Compound; Space group; System; experimental value; Functional; Result
Ir1 Se32 Te7; P1; -; -; r²SCAN+rVV10; atomic volume 30.1 Å3/atom
C2N2; Pbca; -; C2N2 (Pnnm): bulk modulus 365 GPa (single crystal, single-crystal XRD on decompression); DFT-r2SCAN; compression modulus 5 GPa
BiGaO3; Pcca; -; -; G₀W₀@r²SCAN (with r²SCAN's spin-orbit coupling added); "theoretical minimum direct band gap (G0W0+SOC) 3.40 eV; theoretical E_g,dir − E_g (G0W0+SOC) 0.11 eV"
Cd1 Pt1 Sc1; Cmcm; (130) surface; -; DFT-r2SCAN; E_surf 1.12 J/m^2
AgAuS2; C2/m; -; -; DFT-r2SCAN; "density ρ 7.26 g/cc; energy relative to competing phases -3 meV/atom; cohesive energy 3.17 eV atom⁻¹"
Ag1 Cu4 Sc1; F4̄3m; (111) surface; -; DFT-r2SCAN; E_surf 1.59 J/m^2
Cs3 H7 Sr2; I4/mmm; -; -; DFT-r2SCAN; "shear modulus of elasticity 11 GPa; Young's modulus 28 GPa"
Bi2 Te3; C2/m; Mg interstitial defect (Mgᵢ); -; the study of a defect (r²SCAN+rVV10, against HSE06's band edges); "energy of formation of the defect with the Fermi energy at the gap centre, in the growth limit that favours it 1.18 eV; ΔE_f of the interstitial (E_F at mid-gap, μ of the pure element) -1.42 eV"